Simulation summary

When In5Al2P4As3 in R3m (on the lattice of Ga5Al2P4As3) is calculated with HSE, the calculated smallest direct gap is 2.173 eV.
When VCsCl6 in R-3 is calculated with AM05, the calculated smallest direct gap is 1.088 eV.
When In2AlGaSe4 in P1 is calculated with HSE, the calculated smallest direct gap is 1.889 eV.
We ran HSE on ordered Cd0.25Mg0.75S in R3m (at a pressure of 0.5 GPa) and found that its calculated smallest direct gap is 3.336 eV.
We ran MS2 on BeCu2SnSeS3 in P1 (at 5 GPa) and found that its calculated smallest direct gap is 0.939 eV.
We ran HSE03 on Ga2Ru in Fddd (at a pressure of 9 GPa) and found that its calculated smallest direct gap is 1.467 eV.
We ran LDA on CaSb2HfO6 in R3 and found that its calculated smallest direct gap is 3.370 eV.
When ordered Sc0.5In0.5N in Pmn2_1 is calculated with r2SCAN+SOC, the calculated smallest direct gap is 1.934 eV.
We ran HSE on NiMg2N2 in C2/m (biaxial ε_∥ = -1.5%, (001) plane) (remark: doubtful) and found that its calculated smallest direct gap is 0.948 eV.
When TaLaSr2O6 in R-3 is calculated with DD-RSH-CAM+SOC, the calculated smallest direct gap is 6.734 eV.
When TiO2-II in Pbcn (+1.2% uniaxial strain parallel to [010]) is calculated with HISS, the calculated smallest direct gap is 4.982 eV. Measurements on unstrained TiO2 (anatase, I41/amd) find a smallest direct gap of 3.5 eV.
When AlN in F-43m is calculated with evGW0@r2SCAN, the calculated smallest direct gap is 6.433 eV. When AlN (F-43m) is measured, the smallest direct gap is 5.93 eV (film, spectroscopic ellipsometry).
We ran r²SCAN on defect chalcopyrite CdAl2Se4 in I-4 (on the lattice of MgAl2Se4) and found that its calculated smallest direct gap is 2.728 eV. Measurements on unstrained CdAl2Se4 (I-4) find a band gap of 3.08 eV (13 K, optical energy gap).
We ran GW (G0W0 from PBE) on InGaP2 in P3m1 (at 1.5 GPa) and found that its calculated smallest direct gap is 1.377 eV. In the lab, Ga0.5In0.5P (alloy, F-43m) at ambient pressure shows a band gap of 1.9 eV (298 K, direct, disordered, lattice-matched to GaAs, spectroscopic ellipsometry).
When In3NaP2Te2 in P-4m2 (biaxial ε_∥ = -1%, (001) plane) is calculated with HSE, the calculated smallest direct gap is 1.242 eV, the energy relative to the unstrained cell is 1.270 meV/atom and the mean in-plane stress, positive in tension is -0.657 GPa.
When BiKO2 in C2/c is calculated with LDA, the calculated smallest direct gap is 1.652 eV.
We ran SCAN+rVV10 on AuRbSeTe2 in C2/c and found that its calculated smallest direct gap is 0.808 eV.
We ran WC on ordered Ge0.25Si0.75 in P-4m2 (at a pressure of 3 GPa) and found that its calculated smallest direct gap is 0.699 eV.
When ordered MgSe0.5Te0.5 in I-42d (biaxial ε_∥ = -1.2%, (001) plane) is calculated with HSE, the calculated smallest direct gap is 3.282 eV.
We ran DSH on Li5NaH4At2 in C222 and found that its calculated smallest direct gap is 4.934 eV.
When Mg2Cd3Se5 in R-3m (+1.8% shear strain between [1-100] and [11-20]) is calculated with GGA-PBEsol, the calculated smallest direct gap is 0.576 eV.
When antimonselite (Sb2Se3) is calculated with PBE0 (remark: doubtful: the k-mesh, or the interpolation on it, may be too coarse), the calculated smallest direct gap is 1.944 eV. Measurements on it find a smallest direct gap of 1.22 eV.
We ran DD-r2SCANH on Ag2GaAlO4 in I-4 and found that its calculated smallest direct gap is 3.189 eV.
We ran GGA-PBEsol on Sn2PtHfS8 in C2/m and found that its calculated smallest direct gap is 0.750 eV.